Calculated properties

Task: estimate the GFN1-xTB (tight binding) result for cubic ordered Sn₀.₆₂₅Si₀.₃₇₅ (P4̄3m).
Answer: V/N 28.9 Å³ per atom

Task: estimate the DFT (PBE) result for the (010) surface plane of orthorhombic Ti₃CoPd₂Ge₃ (titanium cobalt palladium germanide) (Amm2) (22.9 Å film).
Answer: calculated band gap E_g 0.00 eV

Q: What does vdW-DF-cx give for rhombohedral LiAgCl₂ (lithium silver chloride) (R3m)?
A: The calculated band gap E_g is 2.54 eV.

As measured, AlAs (F-43m) has an ionisation energy of 6 eV.
Task: estimate the RPBE result for the (110) surface plane of AlAs (aluminum arsenide) (18.1 Å film).
Answer: valence band maximum below the vacuum level 5.26 eV

Q: What does DFT (PBE) give for the (11-20) surface of Pb2SSe (R-3m) (6.5 Å film)?
A: The γ_surf is 0.53 J m-2.

Task: estimate the optB86b-vdW result for orthorhombic TlInS₂ (thallium indium sulfide) (I222) (remark: doubtful: the gap is so narrow that the bands may be inverted).
Answer: direction-averaged hole mass m_h (harmonic mean) 0.483 m0

Experimentally, LaMg (Pm-3m) has a formation enthalpy of -4.3 kcal/mol (298 K).
Q: What does MACE-MPA-0 (machine-learned potential) give for B2 LaMg?
A: The formation energy per atom is -0.12 eV/atom.

Q: What does DFT (LDA) give for the (110) surface of Mo (Im-3m) (17.6 Å film)?
A: The nearest-neighbor distance averaged over all atoms is 2.657 Å, the film thickness (nucleus to nucleus) is 15.26 Å and the smallest interatomic separation is 2.617 Å.

In the lab, GeS2 (phase not stated) shows a formation enthalpy of -125.4 kJ/mol (298 K).
Q: What does r2SCAN+D3(BJ) give for tetragonal GeS₂ (I4̄2d) (remark: doubtful: it includes the strain energy of another functional's geometry)?
A: The formation energy per atom is -0.46 eV/atom.

When GeTe (R3m) is measured, the electron affinity is 4.2 eV (2e+20 carriers per cm³, from Al-Al2O3-GeTe junction, tunnelling).
Task: estimate the PBE+rVV10L result for the (100) surface of cubic GeTe (Fm-3m) (6.0 Å film).
Answer: EA 3.39 eV

Q: What does PET-OMat-S (machine-learned potential) give for rhombohedral Al₃Ga₂PSb₄ (R3m) (remark: without LO-TO splitting)?
A: The highest optical phonon frequency at Γ is 408 cm⁻¹.

As measured, CsNiCl3 (P63/mmc) has an ordered moment of 0.9 μB (for Ni, neutron diffraction).
Q: What does vdW-DF2 give for hexagonal CsNiCl₃ (cesium nickel chloride) (P6₃/mmc)?
A: The maximum local spin moment is 1.428 μ_B.

Task: estimate the DFT (PBEsol) result for Si-II.
Answer: average DOS within approximately ±0.4 eV of the Fermi level 0.387 states/eV per atom

Q: What does EAM (force field) give for rhombohedral Mg-Cu-Ag compound Mg₂CuAg₃ (R3̄m)?
A: The Hill shear modulus is 27.93 GPa, the Hill-averaged Young's modulus is 75.05 GPa, the maximum zone-centre phonon frequency ω_max of the modelled cell is 243.5 cm⁻¹, the isotropic Poisson ratio (VRH) is 0.344, the polycrystalline longitudinal sound velocity is 4.243 km/s and the polycrystalline transverse sound velocity is 2.072 km/s.

Q: What does DFT (PBEsol) give for orthorhombic Mo₂Hf₂CN (Cmmm)?
A: The a is 6.963 Å, the unit-cell parameter b is 7.617 Å, the c is 3.111 Å, the crystallographic density D_x is 11.57 g/cm^3, the nearest-neighbor distance averaged over all atoms is 2.126 Å and the smallest interatomic separation is 2.082 Å.

Task: estimate the PBE0@PBE result for monoclinic AgKGeO₃ (C2/c).
Answer: calculated band gap E_g 2.97 eV

Q: What does PBE+D3(BJ) give for the point defect Cl_{Se} in hexagonal NbMoS₂Se₂ (P6̄m2) (12.5% Cl)?
A: The a is 3.278 Å, the c is 12.13 Å, the average distance from the dopant site to its 3 nearest neighbors is 2.457 Å and the relative change in mean atomic volume is -1.404 %.

Q: What does rev-vdW-DF2 give for the neutral point defect Hᵢ in trigonal ordered WSe₁.₅Te₀.₅ (P3m1) (24-atom cell, from the pure elements)?
A: The formation energy is 1.15 eV.

Task: estimate the DFT (r2SCAN) result for monoclinic Mg₂Cs₂Br₂ClI₃ (Pm) (remark: doubtful: it includes the strain energy of another functional's geometry).
Answer: mixing enthalpy with respect to Pm Cs₂Mg₂Br₃I₃ and Pm Cs₂Mg₂Cl₃I₃ 2.158 meV/atom

Q: What does MACE-MPA-0 (machine-learned potential) give for a neutral Ga-on-P antisite (site 1 of 5) in GaB4P5 (Cm) (30-atom cell, from the pure elements)?
A: The formation energy is 1.62 eV.

When Cd0.8Zn0.2Te (alloy, F-43m) is measured, the optical gap is 1.57 eV (300 K, transmission cut-on energy, optical transmission).
Q: What does GLLB-SC give for the (100) surface plane of orthorhombic ordered Cd₀.₈Zn₀.₂Te (Imm2) (9.2 Å film)?
A: The calculated band gap E_g is 2.48 eV.

Q: What does r2SCAN+rVV10 give for monoclinic Ge₂Sb₂S₅ (Cm) (remark: doubtful: it includes the strain energy of another functional's geometry)?
A: The formation energy per atom is -0.25 eV/atom.

Task: estimate the PET-OMat-S (machine-learned potential) result for monoclinic Co-Cu compound CoCu (C2/m).
Answer: V/N 11.4 Å³ per atom

Task: estimate the DFT (PBEsol) result for baddeleyite-type TiO₂ (P2₁/c).
Answer: smallest interatomic separation 1.871 Å

Q: What does DFT (PBE) give for a sheet of WSeS (C2/m) (2 layers)?
A: The EA is 3.69 eV.

Task: estimate the PBE+D3(BJ) result for a sheet of Bi3Sb3Se4Te5 (Cm) (1 layer).
Answer: calculated smallest direct gap 1.014 eV

Q: What does DFT (PBEsol) give for the (101) surface plane of tetragonal FeZr₂ (8.3 Å film)?
A: The work function φ is 3.78 eV.

Task: estimate the DFT (PBE) result for the (112̄0) surface plane of trigonal Sn₃Se₂Te (P3̄m1) (6.5 Å film).
Answer: γ_surf 0.42 J m-2

When Cd2SnO4 (Pbam) is measured, the volume is 12.51 Å³/atom (diffraction).
Task: estimate the DFT (PBEsol) result for orthorhombic Cd₂SnO₄ (cadmium tin oxide) (Pbam).
Answer: V/N 12.6 Å³ per atom

Task: estimate the DFT (PBE) result for the (101) surface plane of tetragonal Pt-Pb compound PtPb₄ (P4/nbm) (6.7 Å film) (remark: doubtful: it includes the strain energy of another functional's geometry).
Answer: γ_surf 0.37 J m-2

Task: estimate the PET-MAD-S 1.6 (machine-learned potential) result for HfZr2N3 (I4/mmm).
Answer: formation energy per atom -1.96 eV/atom

Q: What does DFT (LDA) give for a sheet of YCl3 (C2/m) (2 layers) (remark: doubtful)?
A: The direction-averaged hole mass m_h (harmonic mean) is 4.394 m0.